MACE-MPA-0 (machine-learned potential) run on RbCrVCl6 [P-31c], +1.5% biaxial strain in the (0001) plane finished: elastic strain energy = 1.954 meV atom⁻¹, direction-averaged in-plane stress σip (positive for tension) = 0.711 GPa
HSEsol run on Al3Cu8CoTi4 [P4/mmm], at 8 GPa (remark: doubtful: the cell isn't fully relaxed) finished: average volume per atom = 13 Å³/atom
HSE run on Ag3Na3As2 [R-3m], +1.2% uniaxial strain along [1-100] finished: theoretical band gap = 0.9 eV
OFR2 run on Ta5Te2 [I4/mmm] finished: theoretical band gap = 0.0 eV
PET-MAD-S 1.6 (machine-learned potential) run on Au2Mg2SrSi2 [R-3m] finished: modulus of rigidity (Hill average) = 40.10 GPa, isotropic Young's modulus in the Voigt–Reuss–Hill (VRH) scheme = 101.0 GPa, c11 = 155.8 GPa, c12 = 54.09 GPa, c13 = 34.63 GPa, c33 = 94.60 GPa
GGA-PBEsol run on Mg2PbSnSe4 [Pmm2] finished: Debye temperature ΘD from the average sound velocity = 258.4 K, harmonic mean of the directional hole effective masses = 0.270 m_0
GGA-PBEsol run on AgRh5 [Cmmm] finished: Debye temperature ΘD from the average sound velocity = 423.6 K
r²SCAN run on Ba3ZnP2O [P4/mmm] finished: electron band mass = 0.49 m_0
Stillinger-Weber (force field) run on ordered Cd0.25Zn0.5Hg0.25Se0.75Te0.25 [Cc] finished: compression modulus = 60 GPa
SevenNet-l3i5+D3(BJ) (machine-learned potential) run on NbAs2 [C2/m], -2% biaxial strain in the (100) plane finished: elastic strain energy = 8.973 meV atom⁻¹, direction-averaged in-plane stress σip (positive for tension) = -4.108 GPa
HSE run on ordered CrSb0.25P1.75 [P1], at 5 GPa finished: theoretical band gap = 0.0 eV
PBE0 run on PbZnSe2 [I-42d] finished: theoretical direct band gap = 2.514 eV
DFT-LDA run on Si5C3 [P-4m2], at 1.5 GPa (remark: doubtful) finished: DOS within ~0.2 eV of EF = 0.218 states/eV per atom
HSE run on monoclinic BaBiO3 [C2/m] finished: average volume per atom = 16 Å³/atom [measured: volume = 16.42 Å³/atom (diffraction)]
MACE-MPA-0 (machine-learned potential) run on AuCoBa4 [C2/m], on the lattice of Ba4PtAu finished: compression modulus = 9 GPa
PBEsol+DMFT run on Ni2Mg [Fd-3m] finished: largest long-lived d-shell local moment in the paramagnetic state = 0.129 Bohr magnetons, largest instantaneous d-shell magnetic moment = 0.964 Bohr magnetons, quasiparticle mass enhancement factor m*/mb = 1.625